DFT results

formula; space group; functional; electron-phonon coupling λ; lab value
magnesium nickel arsenide (MgNiAs); F-43m; linear response in PBEsol; 0.43; -
Y4SiAs2Br; I4/mmm; linear response in PBEsol; 0.20; -
ScZrTc4; P63mc; linear response in r2SCAN; 1.22; -
Ru-Pd-Be compound Ru2Pd2Be3; I4/mmm; linear response in PBEsol; 0.49; -
NbPd; P4/mmm; linear response in r2SCAN; 0.55; -
Ac-Ag-Ga compound Ac2AgGa7; P-4m2; linear response in PBEsol; 0.29; -
TcIr7; Fm-3m; linear response in PBEsol; 0.45; -
full-Heusler ScPd2Sn; -; linear response in PBEsol; 0.74; electron–phonon coupling constant = 0.52 (polycrystal, by McMillan's formula, inverted McMillan formula from Tc and the Debye temperature)
Li-La-Pb compound LiLa2Pb; Fm-3m; linear response in PBEsol; 0.42; -
Ra-Pt compound Ra2Pt; Fd-3m; linear response in PBEsol; 0.30; -
Ba-Pt-Hg compound Ba2PtHg; Fm-3m; linear response in PBEsol; 0.63; -
Ba-Pd compound Ba2Pd; R-3m; linear response in PBEsol; 0.12; -
osmium rhodium arsenide (OsRhAs2); P21/m; linear response in r2SCAN; 0.75; -
scandium thallium nitride (Sc3TlN); Pm-3m; linear response in PBEsol; 0.16; -
Ti5ON4; Immm; linear response in r2SCAN; 1.17; -
Sr-Tl compound SrTl2; P63/mmc; linear response in PBEsol; 0.30; -